Computed values

- RhAl2 (space group P4/mmm), neutral N interstitial, 24-atom cell: DFT-r2SCAN largest displacement of a host atom 0.251 angstrom
- AgAl5(100) (space group #12), 21.2 Å thick film: PW91 computed Eg 0.00 eV
- C (space group Fd-3m), (110) surface, 5.0 Å film, hydrogen-capped: DFT-PBEsol surface energy referenced to the bulk and molecular H2 -0.817 J/m^2
- NbP(11-20) (space group #187), 6.6 Å thick film: DFT-PBEsol N(E) within ~0.2 eV of EF 0.638 states/eV per atom
- Mg3Sn (space group #221), neutral Sn on the Mg site (Sn(Mg)), supercell of 32 atoms: DFT-r2SCAN mean radial shift ⟨Δr⟩ of the defect's first neighbours (negative if inward) 0.032 angstrom, largest displacement of a host atom 0.093 angstrom
- B4Mo(110) (space group #71), 7.6 Å thick film: revPBE (remark: doubtful: it includes the strain energy of another functional's geometry) specific surface energy 1.87 J/m^2
- CGePb2(10-10) (space group #186), 7.1 Å thick film: DFT-PBEsol N(E) within ~0.2 eV of EF 0.493 states/eV per atom
- AsCsO2 (space group #57): MACE-MPA-0+D3(BJ) (machine-learned potential) ΔEf -1.68 eV atom⁻¹
- ordered Cd0.5Zn0.5Te (space group #156), In-for-Cd substitution (In(Cd)) (site 1 of 2), 1-in-8 replacement: DFT-PBEsol (remark: doubtful) total spin moment ms of the cell 0.449 μ_B, largest single-site spin moment (m_max) 0.091 μ_B
- S4TaW (space group #187), vanadium-for-Ta substitution, 1-in-4 replacement: PBE+D3(BJ) N(E) within ~0.4 eV of EF 0.316 states/eV per atom, near-EF spin polarization -6.86 %, total spin moment ms of the cell 1.483 μ_B, largest single-site spin moment (m_max) 0.827 μ_B
- chalcopyrite ZnGeAs2 (space group I-42d): DFT-r2SCAN atomic volume 22.6 Å³/atom; vs measured: volume 22.40 Å³/atom (diffraction)
- Al3Ru2(001) (space group #139), 14.3 Å thick film: DFT-PBEsol specific surface energy 1.45 J/m^2
- SnBiSbSe4, Ge substituting for Bi in a sheet, 1 in 4: DFT-r2SCAN (remark: doubtful) electron work function 5.52 eV
- N2ScY(110) (space group #123), 11.7 Å thick film: PET-OMat-S (machine-learned potential) specific surface energy 0.94 J/m^2
- ordered Ge0.5Si0.5O2(001) (space group #4), 7.1 Å thick film: DFT-PBE specific surface energy 1.40 J/m^2
- Nb2Se6Ta (space group #12): PBE+D3(BJ) atomic volume 20.8 Å³/atom